{"compound": "CuBe3BS5", "space_group": "C2221", "method": "r²SCAN", "compression modulus [GPa]": 106}
{"compound": "HgZn3Se4", "space_group": "Pmn21", "method": "r²SCAN+rVV10", "r2SCAN phonon thermal conductivity in the a direction at 300 K from Boltzmann transport theory [W/(m K)]": 2.83, "BTE-calculated b-direction phonon thermal conductivity κph at 300 K in r2SCAN [W/(m K)]": 2.27, "lattice thermal conductivity κL in the c direction at 300 K from the phonon BTE with the r2SCAN functional [W/(m K)]": 2.83, "mean free path above which phonons carry half of the heat at 300 K (Boltzmann transport, r²SCAN) [nm]": 59.4, "directionally averaged lattice thermal conductivity κl at 300 K for a monoisotopic composition (Peierls–Boltzmann equation, r2SCAN) [W/(m K)]": 2.68, "4ph share of heat-carrying phonon scattering at T = 300 K in vdW-corrected r2SCAN [%]": 19}
{"compound": "rutile-type ZrO2", "method": "r²SCAN", "calculated EP at the smallest direct gap [eV]": 0.00}
{"compound": "(112)-oriented tetragonal InNbO2F surface", "space_group": "#123", "method": "r²SCAN", "WF [eV]": 3.74}
{"compound": "tetragonal Zr5Te4", "space_group": "#87", "method": "r²SCAN", "average volume per atom [Å³ per atom]": 25.4, "experiment": "volume = 24.74 Å³/atom (293 K, diffraction)"}
{"compound": "AlB2-type BaGa2", "method": "r²SCAN+rVV10", "magnetic moment per atom [μ_B/atom]": 0.00}
{"compound": "HfV3O9", "space_group": "Cc", "method": "r²SCAN+U", "G [GPa]": 25, "elastic modulus (E) [GPa]": 62}
{"compound": "(201)-oriented monoclinic GeSiB5 surface", "space_group": "#5", "method": "r²SCAN+rVV10", "surface formation energy [J/m2]": 2.62}